Calculated properties

We ran PBEsol on Nb4VC5 in R-3m (+2% biaxial strain in the (11-20) plane, other dimensions held) and found that its average DOS within approximately ±0.2 eV of the Fermi level is 0.442 states/eV per atom, its elastic strain energy is 19.16 meV atom⁻¹ and its avg. in-plane stress (+ = tension) is 13.84 GPa. When calcite-type GaBO3 in R-3c is calculated with r2SCAN, the V/N is 8.6 Å3/atom. In the lab, it shows a volume of 8.53 Å³/atom (100 K, diffraction). We ran r²SCAN+rVV10 on a 2D form of BiSb₃Se₂Te₄ (+1.6% in-plane uniaxial strain perpendicular to the shortest lattice vector, other dimensions fixed) and found that its conduction band minimum below the vacuum level is 4.41 eV. We ran PBEsol on HfCr₂N₃ in I4/mmm, No. 139 (with the lattice vectors of HfTi₂N₃) and found that its net magnetization is 0.91 μ_B/atom. We ran PW91 on Ti3VSi4 in Pmmm and found that its average DOS within approximately ±0.2 eV of the Fermi level is 0.644 states/eV per atom. We ran LDA on 2H-AlN (biaxially strained by -0.8% in the (0001) plane) and found that its minimum optical phonon frequency ω_min at the Γ point (imaginary modes negative) is 234.8 cm⁻¹. We ran PBE on ScAlN2 in P4/mmm (+1.5% biaxial strain in the (100) plane) and found that its c is 4.413 Å, its density is 3.977 g/cm3, its mean nearest-neighbor separation is 2.175 Å, its shortest center-to-vertex distance in the Al coordination polyhedron is 2.175 Å, its longest Al–neighbour distance in the first coordination sphere is 2.207 Å and its lattice strain perpendicular to the (100) planes is -0.546 %. We ran r2SCAN on cubic PbZrO3 in Pm-3m and found that its formation enthalpy is -2.71 eV/atom.